Within MACE-MPA-0 (machine-learned potential), Sb at the Si position (Sb_Si) (site 4 of 7) in GeSi7 (P21/m, #11) (substitution level 1/28) is found to have a substitution energy of 0.67 eV.

Within optB88-vdW, a (11-20)-oriented surface of CdPbSeTe (P3m1, #156) (11.6 Å slab) is found to have an E_vac − E_VBM of 5.04 eV.

As substituting for S (next to 1 Ca and 3 Cd) in CdHgCa2S4 (P3m1) (1 in 16) was studied in PBE, where its lattice parameter a equals 4.392 angstrom, its unit-cell edge length c equals 13.97 angstrom, its mean distance between the dopant and its 4 nearest neighbours equals 2.754 angstrom and its relative change in mean atomic volume equals 1.030 %.

Within rev-vdW-DF2, Ge2SSe2Sn2Te (Pm, #6) is found to have a formation energy from the elements of -0.31 eV per atom.

Within AM05, a (0001) film of Ti (about 12 Å thick, with Ta for the outermost Ti) is found to have a workfunction of 3.37 eV.

SnPbFeTaO6 (F-43m) was studied in r²SCAN (remark: not the ground state), where its largest on-site spin moment equals 4.145 Bohr magnetons.

Within PET-OMat-S (machine-learned potential), a neutral S-on-Te antisite (site 2 of 3) in Mg2Zn4S3Te3 (P3m1) (36-atom cell, from the pure elements) is found to have a defect formation energy of -0.76 eV.

Within PBEsol, Br3Cl3Cs2PbSn (Cmmm, #65) is found to have an average volume per atom of 36.9 Å^3/atom.

Within PET-OMat-S (machine-learned potential), a neutral Rh-on-Pt antisite (Rh_Pt) in Al3CoPtRh (P4mm, #99) (24-atom supercell, referenced to the pure elements) is found to have a defect formation energy of -0.29 eV.

Within r²SCAN, ScAlO3 (R3c) is found to have an average volume per atom of 9.8 Å^3/atom. In experiments on ScAlO3 (Pnma), the volume is 9.30 Å³/atom (283 K, diffraction).

A neutral missing Ti atom (v_Ti) in NiSi4Ti (R-3m, #166) (24-site supercell) was studied in PBEsol, where its mean outward relaxation of the nearest neighbours around the defect equals -0.075 angstrom and its maximum host-atom displacement equals 0.091 angstrom.

A (0 0 1)-oriented surface of magnesium acetylide (I4/mmm, #139) (14.1 Å slab) was studied in HSE06@PBE, where its conduction band minimum below the vacuum level equals 4.28 eV.

MgPb2SSe2 (P-3m1, #164) was studied in HSE06@PBE, where its theoretical maximum bandgap in the neighbourhood of the Fermi energy equals 0.904 eV and its theoretical energy gap between occupied and unoccupied states equals 0.904 eV.

Within MACE-MPA-0 (machine-learned potential), Zr2TaTiSi8 (Cm) is found to have an average volume per atom of 15.6 Å^3/atom.

AsGaIn2Sb2 (P3m1, #156) was studied in MACE-MPA-0 (machine-learned potential), where its polycrystalline shear modulus in the Voigt-Reuss-Hill approximation equals 20.32 GPa, its Young's modulus (Voigt–Reuss–Hill average) equals 53.14 GPa, its c11 equals 78.93 GPa, its c12 equals 31.72 GPa, its c13 equals 26.68 GPa and its c33 equals 86.26 GPa.

A neutral H interstitial (H_i) in MoSe4W (P-3m1, #164) (36-site supercell) was studied in r²SCAN, where its theoretical maximum bandgap in the neighbourhood of the Fermi energy equals 0.730 eV and its theoretical energy gap between occupied and unoccupied states equals 0.000 eV. Experimentally, Mo0.5W0.5Se2 (monolayer, P63/mmc) has an optical gap of 1.57 eV (monolayer, 300 K, photoluminescence).

Within PBEsol, In at the Sn position (In_Sn) in barium hexafluorostannate (R-3, #148) (substitution level 1/4) is found to have a total magnetization of the cell of 1 Bohr magnetons and a largest on-site spin moment of 0.130 Bohr magnetons.

Within PBEsol, a two-dimensional structure of rhombohedral molybdenum disulphide (4 layers thick) (remark: doubtful) is found to have an E_vac − E_VBM of 5.10 eV. In experiments on MoS2 (2H monolayer, P63/mmc), the ionisation energy is 6.02 eV (monolayer, UPS).

Sr2Br3I (P-6m2) was studied in HSE06@PBE, where its theoretical VBM–CBM gap equals 4.02 eV.

Within PBE, a (0 1 0)-oriented surface of CoFe2 (Fmmm, #69) (4.0 Å slab) is found to have a workfunction of 4.27 eV.

A (11-20)-oriented surface of As2Be2Mg (P-3m1, #164) (11.3 Å slab) was studied in PBEsol, where its conduction band minimum below the vacuum level equals 3.81 eV.

Ga at the Sn position (Ga_Sn) in NbS4Sn (P-3m1, #164) (substitution level 1/4) was studied in MACE-MPA-0 (machine-learned potential) (remark: doubtful: it includes the strain energy of another functional's geometry), where its substitution energy equals -0.02 eV.

Within PBEsol, a (11-20)-oriented surface of MgS5Zn4 (R3m, #160) (3.9 Å slab) is found to have a theoretical E_g^dir of 3.052 eV.

Within r²SCAN, a two-dimensional structure of In4SSe3 is found to have a formation energy from the elements of -0.67 eV per atom.